DFT results

At the HSE06, with the vacuum from r²SCAN level, the (311) surface of La2O2(CN2) (space group Cmce) shows an IP (HSE06) of 5.58 eV and a HSE06 electron affinity of 0.74 eV.
At the HSE06 level, Cd2TeO5 (space group Cmcm) shows a net magnetic moment μ of 0.00 μB per atom.
At the HSE06 level, aluminium nitride (space group Fm-3m) shows a theoretical smallest valence-to-conduction band separation at the same k-point of 7.38 eV. Measurements on AlN (F-43m) find a smallest direct gap of 5.93 eV (film, spectroscopic ellipsometry).
At the r2SCAN level, ordered In0.2Al0.8N (space group I-4) shows a bulk modulus K of 196 GPa.
At the r2SCAN level, CaO2Y2 (space group I4/mmm) shows a mean atomic volume of 26.3 A^3/atom.
According to r²SCAN+rVV10, GeK2MgTe4 (space group I-42m) has a rigidity modulus of 13 GPa and a modulus of elasticity of 33 GPa.
According to r²SCANh, Mo2NaO5 (space group C2/m) has a net magnetic moment μ of 0.00 μB per atom.
At the r2SCAN level, ordered In0.5Al0.5Te (100) (space group I4/mcm) shows a surface energy per unit area of 0.16 J/m^2.
According to r²SCANh, Mg16N24Sb7Tc (space group Pm) has a mean atomic volume of 13.3 A^3/atom.
According to r²SCAN+U, O6Si2Ti (space group C2) has a formation energy per atom of -3.12 eV atom⁻¹.
At the r2SCAN level, Ge8In2N14PbSr (112) (space group P-4) shows a surface energy per unit area of 1.25 J/m^2.
According to r2SCAN, HgMnPd (space group Cc) (remark: the magnetic order is undecided) has a net magnetic moment μ of 0.00 μB per atom.
According to r²SCAN+rVV10, AsO6Re (space group P-1) has a mean atomic volume of 12.6 A^3/atom.
According to r2SCAN, Be7CuInS16Zn7 (space group R3m) has a rigidity modulus of 43 GPa and a modulus of elasticity of 110 GPa.
According to r2SCAN, Pd8Te (space group I4/mmm) has a formation energy per atom of -0.13 eV atom⁻¹.
At the r2SCAN level, ZrPtGe (space group P-62m) shows a formation energy per atom of -1.02 eV atom⁻¹.